DFT results

According to PBEsol, Cd4S3Se (Cm) has a volume per atom of 25.5 Å³ per atom.

At the LDA level, In₃Al₂AsSb₄ (R3m, no. 160) shows a volume per atom of 30.4 Å³ per atom.

According to r²SCAN, HfSH2 (R3m) has a volume per atom of 10.9 Å³ per atom.

At the PET-OMat-S (machine-learned potential) level, NaLiZnSiSe₄ (Pc, no. 7) shows a volume per atom of 25.6 Å³ per atom.

At the GFN1-xTB (tight binding) level, Ga₇N₂P₂As₃ (R3m, no. 160) ((0001) in-plane biaxial strain of +1.5%) shows a volume per atom of 20.8 Å³ per atom.

At the PBEsol level, Hf₃Zr intermetallic (Pmm2, no. 25) shows a volume per atom of 21.8 Å³ per atom.

At the PBEsol level, Al₃BAs₄ (R3m, no. 160) shows a volume per atom of 20.6 Å³ per atom.

According to HISS, Pd₂CdCu₃ intermetallic (P4/mmm, no. 123) has a volume per atom of 14.3 Å³ per atom.

At the HSE06 level, AgSbS (C2/m, no. 12) (at 1.5 GPa) shows a volume per atom of 23.9 Å³ per atom.

According to MACE-MPA-0 (machine-learned potential), the magnesium cadmium mercury telluride MgCd₂HgTe₄ (P4̄2m, no. 111) (at 3 GPa) has a volume per atom of 33.8 Å³ per atom.

At the r²SCAN level, the mercury zinc telluride HgZnTe₂ (P4̄m2, no. 115) ((001) in-plane biaxial strain of -3%) shows a volume per atom of 31.1 Å³ per atom.

According to r²SCAN, Cu2ZnSnSe4 (I-42m) has a volume per atom of 23.1 Å³ per atom. As measured, it has a volume of 22.93 Å³/atom (diffraction).